When Ti2Ag3Al3 (Pmmm) (fixed Ti2Zn3Al3 cell) is calculated with PBEsol, the mean density of states in a window of roughly ±0.2 eV centred on EF is 0.690 states/eV per atom.
When Hf3NbCN3 (Amm2) is calculated with PET-OMAD-S (machine-learned potential), the atomic volume is 11.4 A^3/atom.
We ran PET-OMat-S (machine-learned potential) on Fe5GaPb2 (I4/mmm) and found that its Voigt–Reuss–Hill shear modulus is 31.20 GPa, its VRH-averaged elastic modulus E is 82.70 GPa, its stiffness matrix element C11 is 154.3 GPa, its stiffness matrix element C12 is 41.30 GPa, its stiffness matrix element C13 is 64.42 GPa and its stiffness matrix element C33 is 83.53 GPa.
When IrNi3Ag6Al2 (P3m1) is calculated with TM, the mean density of states in a window of roughly ±0.4 eV centred on EF is 0.601 states/eV per atom.
When NbNi2Al8 (Immm) (ε_biax = +4.5% in the (100) plane) is calculated with r2SCAN+rVV10 (remark: doubtful: the average over energy may be far from the value at the Fermi level itself, and can even change the other way), the mean density of states in a window of roughly ±0.4 eV centred on EF is 0.300 states/eV per atom.
We ran LDA on NaCl-type neptunium monotelluride and found that its mean density of states in a window of roughly ±0.2 eV centred on EF is 4.468 states/eV per atom, its avg. Fermi velocity vF is 0.805 10⁵ m/s, its spin polarization around the Fermi energy is 87.25 % and its max. atomic spin moment ms is 3.942 μB.
When θ-TaN (P-6m2) (-2.4% biaxial strain in the (10-10) plane) is calculated with MACE-MPA-0 (machine-learned potential), the atomic volume is 10.5 A^3/atom. Experiment gives unstrained TaN (P-6m2) a volume of 10.78 Å³/atom (diffraction).
When Ti2NbVO8 (P2/m) (+1.5% biaxial strain in the (001) plane, other dimensions held) is calculated with r²SCAN, the calculated VBM–CBM gap is 0.20 eV.